Computed values

Task: estimate the PBEsol+U result for LiCrGe2O6 (C2/c).
Answer: net magnetic moment μ 0.30 Bohr magnetons per atom

Q: What does LDA give for UPS (P4/nmm)?
A: The net magnetic moment μ is 0.59 Bohr magnetons per atom.
As measured, it has a saturation moment per atom of 0.3467 μB (5 K, spontaneous moment from easy-axis magnetisation).

Task: estimate the LDA result for SrIr2O6 (P-31m).
Answer: net magnetic moment μ 0.00 Bohr magnetons per atom

Q: What does OFR2 give for AlB2-type TbB2?
A: The net magnetic moment μ is 2.05 Bohr magnetons per atom.

Q: What does rVV10 give for NbMn2S6 (niobium manganese sulfide) (C2/m)?
A: The net magnetic moment μ is 0.58 Bohr magnetons per atom.

Task: estimate the vdW-DF2 result for the (100) YMnSiN surface (P4/nmm) (7.2 Å film).
Answer: net magnetic moment μ 0.40 Bohr magnetons per atom

Task: estimate the LDA result for the (110) surface plane of Sc-Fe-In compound Sc2FeIn (P4/mmm) (6.7 Å film).
Answer: net magnetic moment μ 0.34 Bohr magnetons per atom

Task: estimate the PBEsol+SOC result for the (001) surface plane of HfCrP (hafnium chromium phosphide) (Pnma) (11.2 Å film).
Answer: net magnetic moment μ 0.11 Bohr magnetons per atom